Simulation summary

formula, symmetry, system, theory, remark, result, measured
ZrCl3, "P6_3/mcm, hexagonal", +1.6% biaxial strain in the (0001) plane, r²SCAN+rVV10, "doubtful: the k-points may have missed a band edge, or a crossing of bands", DOS within ~0.4 eV of E_F 0.281 states/eV per atom, -
wurtzite MgO, "P6_3mc, hexagonal", "(11-20) face, t_film = 16.5 Å", r²SCAN, -, EA 2.01 eV, MgO (Fm-3m): electron affinity = 1 eV
NbSb2, C2/m, "(010) surface, 5.4 Å film", r²SCAN, -, work function 4.44 eV, -
GaSb, -, "film, in (110) orientation,, ~9 Å thick", HSE06@PBE, -, calculated E_gap 1.04 eV, -
BiSbSeTe2, R3m, -, PBE+D3(BJ), without LO-TO splitting, highest-frequency Γ mode without LO–TO splitting 169 cm^-1, -
CaMgTe2, P3m1, "(11-20) surface, 11.8 Å film", HSE, -, VBM depth below vacuum 5.84 eV, -
FeMn2O6, "Cmce, orthorhombic", "atomically thin sheet, N = 2 layers", PBE+D3(BJ), not the ground state, avg. NN distance r_NN 1.904 Å; vertical height h between the lowest and highest atoms 6.621 Å; average layer-to-layer distance 4.691 Å, -
GaAlO3, R32, -, GGA-PBE, -, calculated maximum bandgap in the neighbourhood of the Fermi energy 3.733 eV; calculated E_LUMO − E_HOMO 3.733 eV, "GaAlO3 (alloy, R-3c): band gap = 6.45 eV (film, XPS energy-loss onset)"